PbCd5S2Se4 [Cm]
functional: r²SCAN
lattice constant a: 18.82 Å
lattice constant b: 4.304 Å
lattice constant c: 8.748 Å

Sr2HfSnO6 [I4/m], Pb substituting for Sn, 1 in 4
functional: r²SCAN
lattice constant a: 5.737 Å
lattice constant c: 8.277 Å
mean distance from the doped site to its 6 nearest neighbours: 2.132 Å
change in volume per atom: 1.273 %

InNbO4 [P2/c], Cr substituting for In, 1 in 4
functional: HSE
lattice constant a: 4.773 Å
lattice constant b: 5.728 Å
lattice constant c: 5.109 Å
mean distance from the doped site to its 6 nearest neighbours: 2.032 Å
change in volume per atom: -3.079 %

Tl2VF6 [Fm-3m]
functional: r²SCAN
lattice constant a: 8.513 Å

BiSbTe3 [C2/m], phosphorus on the tellurium site (next to 4 Te), x_P = 16.7%
functional: GGA-PBEsol
lattice constant a: 18.66 Å
lattice constant b: 4.232 Å
lattice constant c: 7.681 Å
mean distance from the doped site to its 4 nearest neighbours: 2.789 Å
change in volume per atom: -6.228 %

CuAu-type NbIr, scandium on the niobium site, substitution level 1/16
functional: r²SCAN
lattice constant a: 2.876 Å
lattice constant c: 3.844 Å
mean distance from the doped site to its 12 nearest neighbours: 2.860 Å
change in volume per atom: 0.396 %

Ir5ZnAl4 [P4/mmm], Ge substituting for Al (8-fold site), 1 in 16
functional: r²SCAN
lattice constant a: 2.996 Å
lattice constant c: 14.99 Å
mean distance from the doped site to its 8 nearest neighbours: 2.580 Å
change in volume per atom: 0.341 %

In3AlAs4 [P-4m2], gallium on the indium site (site 1 of 2), substitution level 1/12
functional: r²SCAN
lattice constant a: 4.221 Å
lattice constant c: 11.93 Å
mean distance from the doped site to its 4 nearest neighbours: 2.480 Å
change in volume per atom: -1.390 %

Ag2Te2Se [C2/m]
functional: GGA-PBEsol
lattice constant a: 7.182 Å
lattice constant b: 4.087 Å
lattice constant c: 8.926 Å
density: 7.244 g/cm³
mean distance to the nearest neighbour: 2.754 Å
β of the conventional cell: 105.8 °

FrLiMgTe2 [I-4m2], Rb substituting for Fr, 1 in 5
functional: HSE
lattice constant a: 4.654 Å
lattice constant c: 15.87 Å
mean distance from the doped site to its 8 nearest neighbours: 4.049 Å
change in volume per atom: -1.278 %

ThCr2Si2-type NpCo2Si2, aluminum on the cobalt site, x_Al = 10%
functional: GGA-PBEsol
remark: not the ground state
lattice constant a: 3.817 Å
lattice constant c: 9.812 Å
mean distance from the doped site to its 4 nearest neighbours: 2.401 Å
change in volume per atom: 1.538 %

Ba3TcO6 [C2/m]
functional: r²SCAN
lattice constant a: 10.44 Å
lattice constant b: 6.054 Å
lattice constant c: 6.313 Å
density: 6.038 g/cm³
mean distance to the nearest neighbour: 2.133 Å
β of the conventional cell: 123.3 °

1T-titanium diselenide
functional: r2SCAN+rVV10
lattice constant a: 3.541 Å
lattice constant c: 6.088 Å
lab value: a = 3.542, c = 6.015 Å (1T)

orthorhombic perovskite zinc metagermanate, boron on the germanium site, substitution level 1/8
functional: r²SCAN
lattice constant a: 4.997 Å
lattice constant b: 7.329 Å
lattice constant c: 5.095 Å
mean distance from the doped site to its 6 nearest neighbours: 1.888 Å
change in volume per atom: 0.694 %

spinel Sc2ZnO4
functional: r²SCAN
lattice constant a: 8.727 Å

lanarkite (Pb2SO5)
functional: r²SCAN
lattice constant a: 13.81 Å
lattice constant b: 5.703 Å
lattice constant c: 7.077 Å
density: 6.950 g/cm³
mean distance to the nearest neighbour: 1.791 Å
β of the conventional cell: 115.5 °
lab value: a = 13.769, b = 5.698, c = 7.079 Å (X-ray diffraction, on the paper's own axes), density = 6.92 g/cm³ (lanarkite, single crystal, flotation)

NbMoS3Se [Pm]
functional: r2SCAN+D3(BJ)
lattice constant a: 5.704 Å
lattice constant b: 3.294 Å
lattice constant c: 6.392 Å
density: 5.279 g/cm³
mean distance to the nearest neighbour: 2.440 Å
β of the conventional cell: 107.6 °

Ca3Al2P4 [C2/c], arsenic on the phosphorus site (6-fold site), substitution level 1/16
functional: r²SCAN
lattice constant a: 12.64 Å
lattice constant b: 9.840 Å
lattice constant c: 6.477 Å
mean distance from the doped site to its 2 nearest neighbours: 2.431 Å
change in volume per atom: 0.592 %

Rb2CdNiF6 [Fm-3m], indium on the nickel site, substitution level 1/4
functional: r²SCAN
remark: not the ground state
lattice constant a: 8.583 Å
mean distance from the doped site to its 6 nearest neighbours: 2.087 Å
change in volume per atom: 4.333 %

HfTi4NbN6 [P3m1], tin on the titanium site (site 1 of 4), substitution level 1/16
functional: GGA-PBEsol
lattice constant a: 3.044 Å
lattice constant c: 14.95 Å
mean distance from the doped site to its 6 nearest neighbours: 2.154 Å
change in volume per atom: 1.402 %

A15 Cr3Ge, palladium on the germanium site, x_Pd = 25%
functional: r²SCAN
lattice constant a: 4.569 Å
mean distance from the doped site to its 12 nearest neighbours: 2.591 Å
change in volume per atom: 1.496 %

Cs2CdS2 [Ibam]
functional: r²SCAN
lattice constant a: 7.426 Å
lattice constant b: 14.04 Å
lattice constant c: 6.767 Å

Ca4GaP [P4/mmm], Al substituting for Ga, 12.5% Al
functional: r²SCAN
lattice constant a: 5.050 Å
lattice constant c: 7.040 Å
mean distance from the doped site to its 8 nearest neighbours: 3.116 Å
change in volume per atom: 0.502 %

211 MAX phase vanadium aluminum carbide, arsenic on the aluminum site, substitution level 1/8
functional: GGA-PBEsol
lattice constant a: 2.890 Å
lattice constant c: 12.86 Å
mean distance from the doped site to its 12 nearest neighbours: 2.771 Å
change in volume per atom: -0.518 %

NiCo2Si2 [Pmma]
functional: r²SCAN
lattice constant a: 4.800 Å
lattice constant b: 3.682 Å
lattice constant c: 6.385 Å
density: 6.849 g/cm³
mean distance to the nearest neighbour: 2.305 Å
mean distance from Co to its 10 nearest neighbours: 2.376 Å

Tl2HgGeBr6 [R3], Pb substituting for Tl (site 1 of 2), 1 in 6
functional: GGA-PBEsol
lattice constant a: 7.582 Å
lattice constant c: 19.91 Å
mean distance from the doped site to its 6 nearest neighbours: 3.044 Å
change in volume per atom: 4.028 %

SrMgPt2Zn [I-4m2]
functional: r²SCAN
lattice constant a: 4.199 Å
lattice constant c: 11.62 Å
density: 9.203 g/cm³
mean distance to the nearest neighbour: 2.751 Å
shortest distance between two atoms: 2.626 Å

AgRhGeS4 [Imma]
functional: r²SCAN
lattice constant a: 7.197 Å
lattice constant b: 7.270 Å
lattice constant c: 10.06 Å

Ca2Au3InGa4 [P-4m2]
functional: r²SCAN
lattice constant a: 4.262 Å
lattice constant c: 11.40 Å

Nb8CN3 [P-3m1], oxygen on the nitrogen site (site 2 of 2), substitution level 1/12
functional: r²SCAN
lattice constant a: 3.129 Å
lattice constant c: 19.54 Å
mean distance from the doped site to its 6 nearest neighbours: 2.219 Å
change in volume per atom: 0.044 %

rock-salt CdTe [Fm-3m]
functional: r²SCAN
lattice constant a: 6.087 Å
density: 7.068 g/cm³
mean distance to the nearest neighbour: 3.044 Å
mean distance from Cd to its 6 nearest neighbours: 3.044 Å
lab value: CdTe (F-43m): density = 5.855 g/cm³

In3GaAl3P7 [Imm2], lead on the indium site (site 1 of 3), substitution level 1/6
functional: r²SCAN
lattice constant a: 3.998 Å
lattice constant b: 4.011 Å
lattice constant c: 40.09 Å
mean distance from the doped site to its 4 nearest neighbours: 2.695 Å
change in volume per atom: 1.566 %